We ran r²SCAN on orthorhombic AlCr2F9 (Cmcm) and found that its magnetization M is 0.00 μB per atom.
We ran GGA-PBE on orthorhombic Zr2LaKO6 (Amm2) and found that its E_f is -3.22 eV atom⁻¹.
We ran GGA-PBE on Sr2HfSnO6 (P4/mmm) (at 3 GPa) and found that its a is 4.109 Å, its unit-cell edge length c is 8.160 Å, its mass density is 6.852 g/cm³, its average nearest-neighbour interatomic distance is 2.212 Å, its shortest Hf nearest-neighbour distance is 2.048 Å and its first-shell Hf bond distance (max.) is 2.054 Å.
When trigonal ordered Cd0.25Zn0.75O (P3m1) is calculated with SevenNet-l3i5 (machine-learned potential), the E_f is -1.30 eV atom⁻¹.
When MgZnNI (R3m) (at 4 GPa) is calculated with PBE+D3(BJ), the theoretical VBM–CBM gap is 0.00 eV.
When Cd3Zn3SSe5 (P3m1) is calculated with GGA-PBEsol, the theoretical VBM–CBM gap is 0.57 eV.
We ran PBE+D3(BJ) on trigonal PtS2 (platinum disulfide) (P-3m1) and found that its volume is 17.3 A^3/atom. As measured, it has a volume of 18.26 Å³/atom (diffraction).
We ran GGA-PBEsol on orthorhombic NiZn2H4 (Cmmm) and found that its mass density is 5.910 g/cm³, its average nearest-neighbour interatomic distance is 1.682 Å, its a is 5.358 Å, its length of lattice vector b is 6.407 Å, its unit-cell edge length c is 6.335 Å and its average distance from the Zn site to its 8 nearest neighbors is 2.191 Å.